* Ba2OS in Pnma: r2SCAN+rVV10 electron DOS mass mde 0.55 m0, conduction-band effective DOS at 300 K 1e+19 per cm³, energy distance from the lowest conduction band to the next 0.11 eV, effective mass (holes) 3.4 m0, DOS effective mass m*_DOS (holes) 4.4 m0, effective density of states for holes at T = 300 K 2.3e+20 per cm³
* YMg11Cu in C2/m: r2SCAN bulk resistivity times mean free path along the axis where the product is largest 21.4 ×10⁻¹⁶ Ω m²
* C15H7F3N2OS in P-1: r2SCAN+rVV10 cell volume per atom 11.4 Å3/atom
* Bi2CuO4 in I4/mmm: r2SCAN+U cell volume per atom 13.7 Å3/atom; vs experiment: Bi2CuO4 (P4/ncc): volume 14.96 Å³/atom (30 K, diffraction)
* V4NiRh4 in I4/mmm: r2SCAN bulk resistivity times mean free path along the axis where the product is largest 18.5 ×10⁻¹⁶ Ω m²
* AcPt2Pb in Pmma: r2SCAN ε″ (interband, 0.5 eV) 56, ε″ (interband, 0.75 eV) 42, ε″ (interband, 1 eV) 28, ε″ (interband, 1.25 eV) 22, ε″ (interband, 1.5 eV) 22, ε″ (interband, 2 eV) 20
* PuH2Cl in R-3m: r2SCAN+rVV10 net magnetic moment μ 0.00 μB per atom
* Zr3PdZn2 in P4mm: r2SCAN Zr 4d PDOS at EF (states/eV/Zr atom) 0.98, Pd 4d PDOS at EF (states/eV/Pd atom) 0.20, Zn 3d PDOS at EF (states/eV/Zn atom) 0.014
* La8PtGe5 in I-4: r2SCAN plasma energy 0.62 eV, root mean square (RMS) electron velocity on the Fermi surface 1.52 ×10⁵ m/s, ρ0λ product 213 ×10⁻¹⁶ Ω m², ωp,min 0.50 eV, largest intraband plasma frequency 0.67 eV, ρ0λ along the best axis 178 ×10⁻¹⁶ Ω m²
* Rb5NaF6 in C2/m: r2SCAN principal component of the electric field gradient at the sodium site -0.122 ×10²¹ V/m², (Vxx − Vyy)/Vzz at the Na site 0.38, magnitude of the Na quadrupole coupling constant 0.307 MHz, highest zero-field quadrupole resonance frequency of the Na nuclei 0.157 MHz
* La2ZrAg in P4/mmm: r2SCAN bulk resistivity times mean free path along the axis where the product is largest 21.7 ×10⁻¹⁶ Ω m²
* Na3Tb2TmS6 in C2/m: r2SCAN electron DOS mass mde 1.4 m0, conduction-band effective DOS at 300 K 4.1e+19 per cm³, energy distance from the lowest conduction band to the next 0.41 eV, effective mass (holes) 1.0 m0, DOS effective mass m*_DOS (holes) 2.0 m0, effective density of states for holes at T = 300 K 7.1e+19 per cm³
* TiPdCuGa in F-43m: r2SCAN plasma energy 3.25 eV, root mean square (RMS) electron velocity on the Fermi surface 3.67 ×10⁵ m/s, ρ0λ product 17.6 ×10⁻¹⁶ Ω m²
* ordered Ta1.5Nb0.5S3 in P6_322: r2SCAN electron DOS mass mde 2.4 m0, conduction-band effective DOS at 300 K 9.4e+19 per cm³, E(next same-spin CB) − E(lowest CB) 0.33 eV, effective mass (holes) 0.20 m0, DOS effective mass m*_DOS (holes) 0.20 m0, effective density of states for holes at T = 300 K 2.2e+18 per cm³
* ordered Rb0.5Li0.5YO2 in Cmcm: r2SCAN shortest Li–O distance 1.92 Å, shortest Y–O distance 2.24 Å, shortest Rb–O distance 2.91 Å
* RbNa2Sn2Br7 in Imm2: r2SCAN + spin-orbit coupling energy separation of the spin-split valence bands 5 meV, SOC-induced conduction-band spin splitting 30 meV, spin-splitting coefficient αCB 1.0 eV Å
* YNi3Cu9 in C2/m: r2SCAN cell volume per atom 12.6 Å3/atom
* Ti2AgC in R-3m: r2SCAN L* (CIELAB colour) 69, CIELAB a* (+ red, − green) -1, b* (CIELAB color) 0.00, CIELAB chroma C* 2
* HgGaAlSe4 in I-4: r2SCAN+rVV10 shifted to the HSE06 gap n(0) 2.63, high-frequency dielectric constant ε∞ 6.93, n at 589 nm 2.97, long-wavelength birefringence 0.036, birefringence (λ = 589 nm) 0.152, lowest photon energy with direct absorption coefficient α_dir ≥ 1 μm⁻¹ 2.11 eV
* Cs6Br3ClF2 in C2/m: r2SCAN+rVV10 shifted to the HSE06 gap n(0) 1.62, high-frequency dielectric constant ε∞ 2.62, n at 589 nm 1.64, long-wavelength birefringence 0.014, birefringence (λ = 589 nm) 0.015, Abbe number (νd) 43
* ordered Ba0.5Ca0.5ZrO3 in Imm2: r2SCAN density 5.42 g cm⁻³
* Li2RaMnV2O8 in P-3: r2SCAN+U Mn-site μ_spin magnitude (incl. SOC) 4.24 Bohr magnetons
* La2MgRh3P4 in P-4m2: r2SCAN La 5d PDOS at EF (states/eV/La atom) 0.31, La 4f PDOS at EF (states/eV/La atom) 0.087, Rh 4d PDOS at EF (states/eV/Rh atom) 0.43, P 3p PDOS at EF (states/eV/P atom) 0.24
* WHBr6 in P-1: r2SCAN+U+rVV10 calculated minimum vertical gap between the valence and conduction bands 1.08 eV, calculated band gap in the presence of spin-orbit coupling 0.86 eV
* Tb2B2C3 in Cmmm: r2SCAN (remark: elastically unstable) 44 component of the elastic stiffness tensor in Voigt notation 1.3 GPa, 55 component of the elastic stiffness tensor in Voigt notation 151 GPa, 66 component of the elastic stiffness tensor in Voigt notation -17.5 GPa
* Co(NH3)6(SeCN)Cl2 in C2/m: r2SCAN+rVV10 shifted to the HSE06 gap index of refraction along b at a wavelength of 589 nm 1.71, refractive index (589 nm, nearly ⊥ ab plane) 1.72, 589 nm refractive index along an indicatrix axis inclined at 7° to a 1.88
* CoSn2F6·6H2O in P-1, Sn-119 Mossbauer data: r2SCAN+rVV10 Sn isomer shift relative to CaSnO3 or SnO2 3.32 mm/s, Sn quadrupole splitting 2.17 mm/s, principal component of the electric field gradient at the tin site -26.2 ×10²¹ V/m², (Vxx − Vyy)/Vzz at the Sn site 0.11
* ScZnAl2 in P4/mmm: r2SCAN DOS at the Fermi level 0.29 per eV per atom
* PdGa5 in P21/m: r2SCAN bulk resistivity times mean free path along the axis where the product is largest 23.3 ×10⁻¹⁶ Ω m²
* C12H24N2O6S2V in P1: HSE06 calculated electronic band gap 4.15 eV
* ordered CuGa0.5Al0.5S2 in I-4: GW (G0W0 from r2SCAN) Z factor at the valence band edge 0.72, quasiparticle weight at the conduction band minimum 0.79
* ZnTa2O6 in C2/m: r2SCAN shifted to the HSE06 gap index of refraction along b at a wavelength of 589 nm 2.00, n (λ = 589 nm, E at 11° to c) 2.00, 589 nm refractive index along an indicatrix axis inclined at 35° to a 2.18